First-principles data

[EAM (force field)] NiCu3Al2 (P-3m1, no. 164) (remark: without LO-TO splitting): maximum zone-center phonon frequency (no LO-TO splitting) = 280 cm^-1
[optB86b-vdW] In2Ga (C2/m, no. 12) (remark: doubtful: it includes the strain energy of another functional's geometry): enthalpy of formation = 0.04 eV per atom
[PET-MAD-S 1.6 (machine-learned potential)] GaAl2B2N5 (Cm, no. 8), sheared by +5.4% between the [001] and [010] axes (remark: without LO-TO splitting): maximum zone-center phonon frequency (no LO-TO splitting) = 1020 cm^-1
[N12] SnGe6Si (P3m1), at 1.5 GPa: cell volume per atom = 23.2 Å³/atom
[HSE06 hybrid DFT] ordered Hf2In0.5Ga0.5N (P-6m2, no. 187) (remark: without LO-TO splitting): maximum zone-center phonon frequency (no LO-TO splitting) = 541 cm^-1
[DFT-LDA] AgLa (Pm-3m): cell volume per atom = 25.5 Å³/atom [observed: volume = 26.58 Å³/atom (diffraction)]
[DFT (PBEsol)] SrScAlTeSe3 (Aem2, no. 39): shear sound speed (polycrystalline) = 1.855 km/s, elastic Debye temperature θ_D = 202.2 K
[r2SCAN meta-GGA] Hg4Zn4Se5S3 (P1): average electron effective mass = 0.07 m0
[MACE-MPA-0 (machine-learned potential)] Ga4BAs5 (R3m, no. 160), under uniaxial strain of -1% in the [11-20] direction: energy difference ΔE with respect to the unstrained lattice = 0.651 meV per atom, σ (uniaxial, tension positive) = -0.956 GPa
[DFT (PBEsol)] Li3NbO4 (I4/mmm, no. 139), +0.75% equibiaxial strain in (110) (remark: without LO-TO splitting): maximum zone-center phonon frequency (no LO-TO splitting) = 681 cm^-1
[PET-MAD-S 1.6 (machine-learned potential)] RhSn2 (Fm-3m, no. 225): enthalpy of formation = -0.41 eV per atom
[DFT (PBEsol)] Al5P2AsBi2 (C2, no. 5) (remark: doubtful): average electron effective mass = 0.30 m0
[r2SCAN meta-GGA] HfTiB4 (P6/mmm): ab-plane electron-phonon resistivity at 300 K = 5.315 μΩ-cm, ρ_ph(300 K) along c = 7.719 μΩ-cm, e-ph coupling constant = 0.121, electron MFP at 300 K = 40.20 nm
[HSE06 hybrid DFT] ordered Mg0.5Zn0.25Cd0.25O (I-4, no. 82): calculated E_g = 3.13 eV
[HSE06 hybrid DFT] SrMgTaPt2 (I-4m2, no. 119): cell volume per atom = 21.6 Å³/atom
[DFT (PBEsol)] PdAgN2 (R-3m, no. 166), using the PdAgO2 cell parameters: DOS within ~0.2 eV of E_F = 0.936 states/eV per atom, average electron speed at the Fermi level = 2.374 10⁵ m/s, direction-averaged Drude plasma frequency = 3.617 eV, bare in-plane plasma frequency ω_p,ab = 3.705 eV, Drude plasma energy ħω_p along the c axis = 3.436 eV, direction-averaged resistivity scaling figure of merit (ρ_0λ) = 9.978 10⁻¹⁶ Ω m²
[HSE06+D3] HfTeS4 (C2/m): cell volume per atom = 23.9 Å³/atom
[HSE06 hybrid DFT] RbPtF6 (R-3m) (remark: doubtful: the cell's symmetry or starting geometry may have kept it from a lower structure): DOS within ~0.2 eV of E_F = 0.837 states/eV per atom
[MACE-MPA-0 (machine-learned potential)] NbAg2Au (I4/mmm, no. 139) (remark: doubtful: it relaxed to a cell whose proportions differ from the given one's by over 8%): cell volume per atom = 17.9 Å³/atom
[DFT (PBEsol)] Sr2HfSe4 (Pbam, no. 55) (remark: without LO-TO splitting): maximum zone-center phonon frequency (no LO-TO splitting) = 210 cm^-1
[r2SCAN meta-GGA] CaZrCo2 (P4/mmm): a-axis lattice constant = 3.255 Å, lattice constant c = 6.813 Å, mass density = 5.734 g/cm³, average nearest-neighbour interatomic distance = 2.784 Å
[DFT (PBEsol)] Ca6ZrSe8 (Fm-3m, no. 225), -1.2% equibiaxial strain in (111): cell volume per atom = 25.9 Å³/atom
[r2SCAN meta-GGA] MnSn2 (I4/mcm, no. 140): net spin moment = 1.05 Bohr magnetons per atom
[rVV10] ordered V2Te0.75Se0.25 (I4mm, no. 107): enthalpy of formation = -0.17 eV per atom